Simulation summary

According to PET-MAD-S 1.6 (machine-learned potential), YLuN2 in P-3m1 (-1.2% biaxial strain in the (0001) plane) has an atomic volume of 13.7 A^3/atom.
At the DFT-r2SCAN level, dimagnesium silicate (Mg2SiO4) in P-3m1 (-1.6% biaxial strain in the (0001) plane) shows an atomic volume of 10.1 A^3/atom. When unstrained Mg2SiO4 (Pnma) is measured, the volume is 10.37 Å³/atom (diffraction).
According to PET-OMAD-S (machine-learned potential), hafnium(IV) silicate (HfSiO4) in I4_1/amd (+1.5% uniaxial strain along [110]) has an atomic volume of 10.8 A^3/atom. In the lab, unstrained HfSiO4 (I41/amd) shows a volume of 10.73 Å³/atom (diffraction).
According to DFT-r2SCAN, Ag3ZrF7 in R3m has an atomic volume of 14.1 A^3/atom.
At the DFT-PBEsol level, ordered Mg0.75Zn0.25Ge2O5 in Pm shows an atomic volume of 10.1 A^3/atom.
At the rVV10 level, C16H10ZnN4O2 in P-1 (at 1 GPa) shows an atomic volume of 9.4 A^3/atom.
At the DFT-r2SCAN level, HgSn2Se3 in I4/mmm shows an atomic volume of 26.0 A^3/atom.
According to DFT-PBEsol, NbCoGa in P-62m has an atomic volume of 13.8 A^3/atom.